Formula & Symmetry & Case & Functional & Result & experimental value \\
\hline
rhombohedral ZnGaInO₄ & R3m, #160 & - & PBEsol & lattice constant a 3.318 Å; lattice parameter c 25.80 Å; mass density 6.359 g/cm3; mean nearest-neighbour (NN) spacing 1.985 Å & ZnGaInO4 (amorphous): density = 5.9 g/cm³ (film, X-ray reflectivity) \\
In3Ga5As7Sb & Pm & - & PET-OMat-S (machine-learned potential) & Hill-averaged shear modulus GH 27.76 GPa; VRH Young's modulus 70.33 GPa; isotropic Poisson ratio (VRH) 0.267; estimated Vickers hardness (empirical correlation) 4.191 GPa; longitudinal sound velocity vl (polycrystalline) 4.103 km/s; polycrystalline shear wave velocity 2.313 km/s & - \\
trigonal AlTaSi & P3₁12, #151 & - & PET-OMat-S (machine-learned potential) & bulk modulus B0 155 GPa & - \\
wolframite-type MoNiO₄ & P2/c, #13 & -3% biaxial strain in (001), no Poisson relaxation & r2SCAN & largest local magnetic moment (spin contribution) 1.593 μB; strain energy 25.37 meV atom⁻¹; average of the two in-plane principal stresses (tension taken as positive) -13.30 GPa & unstrained MoNiO4 (C2/m): ordered moment = 1.62 μB (for Ni, 1.5 K, neutron powder diffraction) \\